Computed values

formula, symmetry, system, observed, theory, remark, result
MgSc₃Au₂ intermetallic, P4/mmm, -, -, TPSS, -, density of states within about 0.2 eV of the Fermi level 0.949 states/eV per atom
W3Ag2Ni, P4/mmm, -, -, PET-OMat-S (machine-learned potential), -, volume 15.5 Å³/atom
MgCu₂TiTe₄ (magnesium copper titanium telluride), Pmm2, -, -, DFT (r2SCAN), -, energy relative to the I-42m order 30.75 meV/atom
ZrTeFI, R3m, -, -, HSE06+D3(BJ), -, theoretical band gap 1.28 eV
Pb₃Y₂MoO₉ (lead yttrium molybdenum oxide), P3̄m1, -, -, revTPSS, -, mean electron mass 0.59 m_e
Na₂AgAuTe₂ (sodium silver gold telluride), P6̄m2, -, -, DFT (r2SCAN), -, energy of formation -0.62 eV/atom
C₁₄H₁₆N₂S₆, P1̄, at 4 GPa, -, MVS, doubtful, hole mass (harmonic mean over directions) 1.277 m_e
Sr₂PdI (strontium palladium iodide), P2₁/m, -, -, PET-OMat-S (machine-learned potential), without LO-TO splitting, top optical phonon 132 cm-1
Cd₂ZnTe₃ (cadmium zinc telluride), Immm, -, -, OFR2, -, density of states within about 0.2 eV of the Fermi level 0.487 states/eV per atom
indium(II) selenide, P6₃mc, -, -, r2SCAN+D3(BJ), -, shear modulus (Hill average) 14.93 GPa; Young's modulus (Hill average) 37.79 GPa; elastic constant C11 69.67 GPa; elastic constant C12 23.33 GPa; elastic constant C13 11.36 GPa
Ag₃YGa₂Se₆ (silver yttrium gallium selenide), I4̄, -, -, DFT (r2SCAN), -, volume 26.7 Å³/atom
Ti₆AlGa₂N₃ (titanium aluminum gallium nitride), C2/m, -, -, DFT (r2SCAN), -, density of states within about 0.4 eV of the Fermi level 0.439 states/eV per atom
Cd₂HgSeTe₂, Imm2, on the lattice of Pb2HgSeTe2, -, AM05, "doubtful: a control may not isolate what it is meant to, or may not be quite as described", density of states within about 0.2 eV of the Fermi level 0.565 states/eV per atom
Co₅Ni₃Cu₂ intermetallic, Amm2, -, -, DFT (r2SCAN), -, net moment 1.10 μB/atom
In₇As₃Sb₄, R3, -, -, PET-MAD-S 1.6 (machine-learned potential), -, shear modulus (Hill average) 21.77 GPa; Young's modulus (Hill average) 56.76 GPa; elastic constant C11 82.24 GPa; elastic constant C12 33.51 GPa; elastic constant C13 28.50 GPa; elastic constant C33 88.16 GPa
Pd₃NiAu₂ intermetallic, P4/mmm, spins ferromagnetic, -, DFT (r2SCAN), -, density of states within about 0.4 eV of the Fermi level 0.700 states/eV per atom; spin polarisation near the Fermi level -43.91 %; largest spin moment on one atom 1.103 μB
Ba₂LaCoO₆ (barium lanthanum cobalt oxide), Fm3̄m, -, -, GAM, -, net moment 0.20 μB/atom
SnZr₃Se₆Te₂, P3m1, at 4.5 GPa, -, r2SCAN+rVV10, -, volume 24.6 Å³/atom
MgGaAlSe₂TeS, P1, -, -, optB88-vdW, doubtful: it includes the strain energy of another functional's geometry, energy of formation -0.93 eV/atom
In₅N₂Sb₃, Imm2, -, -, DFT (r2SCAN), -, density of states within about 0.2 eV of the Fermi level 0.235 states/eV per atom
HfZr2CrN4, C2, -, -, MACE-MPA-0 (machine-learned potential), without LO-TO splitting, top optical phonon 542 cm-1
double perovskite tricalcium tungstate, -, "+2.4% uniaxial strain along [100], other dimensions held", "unstrained Ca3WO6 (P21/c): band gap = 3.6 eV (powder, diffuse reflectance)", DFT (r2SCAN), -, theoretical band gap 3.53 eV
TaSb, P213, -, -, rev-vdW-DF2, -, density of states within about 0.2 eV of the Fermi level 0.750 states/eV per atom
SrCuO₂ (strontium copper oxide), Cmmm, -, -, SevenNet-l3i5 (machine-learned potential), -, volume 13.7 Å³/atom
Zr2N2O, I4/mmm, -, -, evGW@r2SCAN, -, theoretical band gap 2.99 eV
Li₃BiSe₄ (lithium bismuth selenide), Cmmm, -, -, DFT (LDA), doubtful: it includes the strain energy of another functional's geometry, energy of formation -0.75 eV/atom
V₂Ni intermetallic, I4/mmm, -, -, HSE12s, -, volume 12.2 Å³/atom
Pu₂Pt₂In intermetallic, P4/mbm, -, -, DFT (PBEsol), not the ground state, lowest optical phonon at the zone centre (negative if imaginary) 53.90 cm⁻¹
benchrotrene, P2₁/m, -, -, DFT (LDA), -, theoretical band gap 3.17 eV
C₁₆H₁₁N₃, P1̄, at 3 GPa, -, HLE16, -, hole mass (harmonic mean over directions) 2.508 m_e
Co₃Pt₄Cu₅ intermetallic, P3m1, -, -, SevenNet-0 (machine-learned potential), -, volume 13.2 Å³/atom
Rb₄AuI₂Cl, P1̄, -, -, RS-DDH, -, theoretical band gap 4.87 eV